- TaNbS2Te2 (#187), neutral antisite Te on the Nb sublattice (TeNb), calculated in a cell of 24 atoms: PBE density of states within about 0.4 eV of the Fermi level 0.617 states/eV per atom
- Ca4Li7Al (#10): PBEsol density of states within about 0.4 eV of the Fermi level 0.719 states/eV per atom
- PtNi3GeSi3 (Pm), Pd substituting for Ni (next to 2 Ge, 4 Ni and 4 Si), 16.7% Pd: PBE density of states within about 0.4 eV of the Fermi level 0.294 states/eV per atom
- Nb2CP (P63/mmc), Ta substituting for Nb, 1 in 16: PBEsol density of states within about 0.4 eV of the Fermi level 0.339 states/eV per atom
- VTaSe4 (#187): PBE+D3(BJ) density of states within about 0.4 eV of the Fermi level 0.533 states/eV per atom, spin polarisation near the Fermi level -12.15 %, largest spin moment on one atom 0.924 μB
- Hf2Zr2C3 (#160), Cl on the C site (ClC) (site 3 of 3), Cl doping level: 8.33%: PBE density of states within about 0.4 eV of the Fermi level 0.449 states/eV per atom
- PtSeTe (#156), Br on the Se site (BrSe), substituted fraction x = 1/9: PBEsol density of states within about 0.4 eV of the Fermi level 0.359 states/eV per atom
- HfSTe (#156), As on the Te site (AsTe), substituted fraction x = 1/9: optB88-vdW density of states within about 0.4 eV of the Fermi level 0.187 states/eV per atom
- Ru (Fm-3m): PBEsol density of states within about 0.4 eV of the Fermi level 1.061 states/eV per atom, shear modulus (Hill average) 205.2 GPa, Young's modulus (Hill average) 513.4 GPa, elastic constant C11 521.0 GPa, elastic constant C12 255.3 GPa, elastic constant C44 274.5 GPa [experimental value: Ru (P63/mmc): shear modulus 191.1 GPa (single crystal, Hill average of measured single-crystal constants); Ru (hcp, P63/mmc): Young's modulus 414 GPa (293 K, static)]
- NbMoSe3Te (#156), neutral missing Se atom (VSe) (site 2 of 3), calculated in a cell of 24 atoms: LDA density of states within about 0.4 eV of the Fermi level 0.317 states/eV per atom
- La3Al11 (#12), Sn on the Al site (SnAl) (12-fold site), substituted fraction x = 1/22: SCAN density of states within about 0.4 eV of the Fermi level 0.373 states/eV per atom
- Nb3Ga2 (P4/mbm), neutral Nb vacancy (6-fold site), 30-atom cell: rSCAN density of states within about 0.4 eV of the Fermi level 0.499 states/eV per atom
- WTaSe3Te (#156), Ga on the W site (GaW), substituted fraction x = 1/4: rev-vdW-DF2 density of states within about 0.4 eV of the Fermi level 0.544 states/eV per atom
- Nb2RuWO8 (#2): PBEsol density of states within about 0.4 eV of the Fermi level 0.710 states/eV per atom
- Ti2HfCN2 (P-3m1): optB88-vdW density of states within about 0.4 eV of the Fermi level 0.317 states/eV per atom
- Ag3As (#185), neutral missing Ag atom (VAg) (site 3 of 4), calculated in a cell of 24 atoms: r²SCAN density of states within about 0.4 eV of the Fermi level 0.182 states/eV per atom
- RhAl3 (#221): PBE density of states within about 0.4 eV of the Fermi level 0.309 states/eV per atom
- CaHg (#65), In on the Hg site (InHg), 1-in-16 doping, with +1% equibiaxial strain parallel to (110): PBEsol density of states within about 0.4 eV of the Fermi level 0.597 states/eV per atom
- Hf2Zr3N5 (#12): revTPSS density of states within about 0.4 eV of the Fermi level 0.318 states/eV per atom
- BiSi3 (#229): PBEsol density of states within about 0.4 eV of the Fermi level 0.480 states/eV per atom, energy of mixing from Si and Bi in the Pm-3m structure 296.2 meV/atom
- face-centered cubic Tc, substitutional Mn dopant (MnTc), substituted fraction x = 1/27: PBE density of states within about 0.4 eV of the Fermi level 1.096 states/eV per atom, spin polarisation near the Fermi level 0.09 %, net spin moment of the cell 1.241 μB, largest spin moment on one atom 2.087 μB
- CoAgAl2 (#123), neutral missing Ag atom (VAg), calculated in a cell of 32 atoms: PBEsol density of states within about 0.4 eV of the Fermi level 0.391 states/eV per atom, spin polarisation near the Fermi level 7.79 %, net spin moment of the cell 3.982 μB, largest spin moment on one atom 0.536 μB
- HfTaNb2N4 (#25): PBEsol density of states within about 0.4 eV of the Fermi level 0.299 states/eV per atom
- mackinawite (FeS) (P4/nmm), Sb substituting for Fe, 1 in 16: rVV10 (remark: doubtful: the cells may be in different spin or electronic states, so their differences needn't come from the stated change) density of states within about 0.4 eV of the Fermi level 0.593 states/eV per atom
- hexagonal WC: r²SCAN density of states within about 0.4 eV of the Fermi level 0.140 states/eV per atom
- Sn6C5Ge (#156), N on the C site (NC) (site 5 of 5), substituted fraction x = 1/15: rVV10 density of states within about 0.4 eV of the Fermi level 0.266 states/eV per atom
- Pd2GeSi (#31), Ga on the Ge site (GaGe), Ga doping level: 12.5%: PBE density of states within about 0.4 eV of the Fermi level 0.282 states/eV per atom
- Sr2HfNbO6 (#14): r²SCAN density of states within about 0.4 eV of the Fermi level 0.251 states/eV per atom
- SnSi4C3Ge2 (P3m1), neutral Si-on-Ge antisite (3-fold site), 30-atom cell: SCAN density of states within about 0.4 eV of the Fermi level 0.114 states/eV per atom
- W2MoSi6 (#69), Nb on the W site (NbW), substituted fraction x = 1/6: optB88-vdW density of states within about 0.4 eV of the Fermi level 0.179 states/eV per atom
- Li4Mg3Cd (R-3m), Au substituting for Mg (14-fold site), 16.7% Au: r²SCAN density of states within about 0.4 eV of the Fermi level 0.348 states/eV per atom
- Ti2NbAl9 (#2), neutral missing Al atom (VAl) (site 4 of 4), calculated in a cell of 24 atoms: revTPSS density of states within about 0.4 eV of the Fermi level 0.520 states/eV per atom